crystal & space group & functional & volume [Å³ per atom] & expt. \\
\hline
tetragonal MgGeO₃ & P4mm & DFT-LDA & 11.0 & MgGeO3 (C2/c): volume = 10.88 Å³/atom (293 K, diffraction) \\